Computed values

hexagonal TiBeB [No. 194] by DFT (r2SCAN) → formation enthalpy -0.6 eV/atom
orthorhombic Na₃Li₃Al₂P₄ [No. 25] by DFT (r2SCAN) → formation enthalpy -0.7 eV/atom
trigonal LuMn₅Te₈ [No. 156] by r2SCAN+rVV10 → magnetization M 0.0 μB/atom
trigonal Bi₂O₂Se (bismuth oxyselenide) [No. 147] by r2SCAN+D4 → mass density 8.59 g/cc, E_compound − E_competing phases 52 meV atom⁻¹
SnVF8 [C2/m] by r2SCAN+rVV10 → largest atomic magnetic moment 0.76 μ_B, magnetisation μ0M 0.00 T, lowest energy among non-FM spin configurations, referenced to FM -13 meV per magnetic atom
ZnFe2Te4 [I-42m] by DFT (r2SCAN) → cell volume per atom 30 Å3/atom
trigonal GeSbI₂ [No. 156] by r2SCAN+rVV10 → formation enthalpy -0.2 eV/atom
ThNF [R-3m] by hybrid DFT (HSE06) → calculated min. direct gap 3.40 eV [experiment: band gap = 3.0 eV (approximate experimental value)]
hexagonal UPtAs [No. 194] by DFT (r2SCAN) → cell volume per atom 21 Å3/atom
rhombohedral Ba₂IrTaSe₆ [No. 148] by r2SCAN+rVV10 → mass density 7.42 g/cc, E_compound − E_competing phases 230 meV atom⁻¹, cohesive energy per atom 4.84 eV/atom
orthorhombic Bi₂Se₃ (bismuth triselenide) [No. 19] by r2SCAN+rVV10 → magnetization M 0.0 μB/atom
orthorhombic SrFe₂AsN [No. 63] by DFT (r2SCAN) → cell volume per atom 16 Å3/atom